Calculated properties

Calculations on In2AlAsSb2 [P3m1, #156] with r²SCAN yield a D(E) averaged from about 0.2 eV below to about 0.2 eV above EF of 0.023 states/eV per atom.
With SevenNet-0 (machine-learned potential), we obtain for RuWMo2 [Fm-3m, #225] a formation energy from the elements of -0.02 eV per atom.
With optB88-vdW, we obtain for AgCu5Sn2 [Pm] a D(E) averaged from about 0.4 eV below to about 0.4 eV above EF of 0.253 states/eV per atom.
With r²SCAN, we obtain for ordered Ni2Ge0.25Si0.75 [Pm, #6] (uniaxial strain ∥ [001]: -2.4%) a D(E) averaged from about 0.4 eV below to about 0.4 eV above EF of 0.392 states/eV per atom.
Calculations on AlB2-type YB2 [P6/mmm, #191] (under biaxial strain of -1% in the (0001) plane) with PBE yield an out-of-plane strain normal to (0001) of 0.480 %.
Calculations on HfGeZr2S8 [P-42m, #111] with PBE yield an effective mass of electrons of 0.37 m0.
With MS2, we obtain for Pt6GeSi2 [P31m] (at 4 GPa) (remark: doubtful) a V/N of 14.4 Å³/atom.
Calculations on Hf2CoIr3Si4 [C222] with MACE-MPA-0 (machine-learned potential) (remark: without LO-TO splitting) yield a highest phonon wavenumber at q = 0 (without LO–TO splitting) of 509 cm-1.
With PET-OMat-S (machine-learned potential), we obtain for LiAg2In [Fm-3m] (on the lattice of LiAg2Ge) a shear modulus (VRH average) of 24.53 GPa, an isotropic Young's modulus in the Voigt–Reuss–Hill (VRH) scheme of 67.77 GPa, an elastic stiffness c11 of 106.6 GPa, an elastic stiffness c12 of 89.23 GPa, an elastic stiffness c44 of 47.57 GPa and a Poisson's ratio from the Hill-averaged bulk and shear moduli of 0.381.
With r²SCAN, we obtain for GaAl2PAs2 [P3m1, #156] (at 0.5 GPa) a V/N of 22.0 Å³/atom.
With MACE-MPA-0 (machine-learned potential), we obtain for L12 TiZn3 [Pm-3m, #221] a shear modulus (VRH average) of 62.51 GPa, an isotropic Young's modulus in the Voigt–Reuss–Hill (VRH) scheme of 159.3 GPa, an elastic stiffness c11 of 167.4 GPa, an elastic stiffness c12 of 92.54 GPa, an elastic stiffness c44 of 88.12 GPa and a Poisson's ratio from the Hill-averaged bulk and shear moduli of 0.274.
Calculations on Al3GaN4 [P3m1] with PBE yield a hole effective mass (harmonic mean over directions) of 0.776 m0.
With PW91, we obtain for RuRhAg2 [P4/mmm, #123] (remark: doubtful: it includes the strain energy of another functional's geometry) a formation energy from the elements of 0.70 eV per atom.
Calculations on GaB5N6 [P-62m, #189] (under biaxial strain of -0.8% in the (11-20) plane) with r²SCAN+D3(BJ) (remark: doubtful) yield an effective mass of electrons of 0.70 m0.
Calculations on RhCo [P3m1, #156] with PBE (remark: not the ground state) yield a D(E) averaged from about 0.2 eV below to about 0.2 eV above EF of 1.359 states/eV per atom, a mean Fermi speed of 2.835 10⁵ m/s, a spin polarisation near the Fermi level of -11.38 %, a max. atomic spin moment ms of 1.722 Bohr magnetons, a ħω_p (directional average) of 5.634 eV and an intraband plasma frequency ωp (E ∥ ab) of 6.306 eV.
Calculations on Ir2PtCuAl4 [Pm, #6] (uniaxial strain ∥ [100]: +1%) with PBE yield a d_max from Cu to its first coordination shell of 2.900 Å and an average lateral strain of -0.377 %.
With GFN1-xTB (tight binding), we obtain for SnGe7Si4 [Cm, #8] (under biaxial strain of -1.5% in the (010) plane) a V/N of 23.7 Å³/atom.
Calculations on double perovskite Cs2KInF6 (shear strain of +3% between the [110] and [001] directions) with LDA yield an effective mass of electrons of 0.67 m0.
Calculations on CuAgCl2 [P-4m2, #115] with PBE0 yield a calculated Eg (direct) of 2.791 eV.
Calculations on tetragonal ZrAl3 (under biaxial strain of +2% in the (001) plane) with WC yield a D(E) averaged from about 0.2 eV below to about 0.2 eV above EF of 0.288 states/eV per atom.
Calculations on HfSiO4 [F-43m, #216] with LDA yield a calculated band gap Eg of 4.72 eV. When HfSiO4 (amorphous) is measured, the band gap is 6.0 eV.
Calculations on PtIrSi [F-43m, #216] with PET-OMat-S (machine-learned potential) yield a lowest zone-center optical phonon frequency (negative if imaginary) of 175.1 cm-1.
With vdW-DF-cx, we obtain for Tl2Pb2CuO6 [I4/mmm] (remark: doubtful: it includes the strain energy of another functional's geometry) a formation energy from the elements of -0.94 eV per atom.
Calculations on La2CoIn5Ga5 [I-4m2] (+0.5% biaxial strain in the (100) plane) with r²SCAN yield a V/N of 23.1 Å³/atom.
With PET-OMAD-S (machine-learned potential), we obtain for Ir2GaAs [P-6m2, #187] a V/N of 16.1 Å³/atom.
With PBE+D3, we obtain for LaBiIn2O6 [P-3m1] a hole effective mass (harmonic mean over directions) of 2.012 m0.
Calculations on Fe2Co3Ni3 [P-4m2, #115] (-3% biaxial strain parallel to (001), zero out-of-plane strain) with PBE yield a D(E) averaged from about 0.2 eV below to about 0.2 eV above EF of 0.784 states/eV per atom, a spin polarisation near the Fermi level of -51.24 %, a max. atomic spin moment ms of 2.685 Bohr magnetons, an E_strain of 30.70 meV atom⁻¹ and a mean in-plane stress σ∥ (positive = tensile) of -15.58 GPa.
With PBEsol, we obtain for CuSc2Al3O8 [P1, #1] (remark: doubtful) a hole effective mass (harmonic mean over directions) of 6.329 m0.
Calculations on CrFe3 [R-3m, #166] with PET-OMat-S (machine-learned potential) (remark: not the ground state) yield a V/N of 10.8 Å³/atom.
Calculations on wurtzite CuCl [P63mc] with SevenNet-0 (machine-learned potential) yield a V/N of 19.8 Å³/atom. When it is measured, the volume is 21.25 Å³/atom (diffraction).
Calculations on Ga6N3P2As [P3m1, #156] (under biaxial strain of +2.4% in the (0001) plane) with r²SCAN yield a calculated band gap Eg of 0.00 eV.
Calculations on Al2S3 [R-3c, #167] with HSE06@PBE yield a calculated Eg (direct) of 3.652 eV. Experimentally, Al2S3 (P61) has a band gap of 4.1 eV.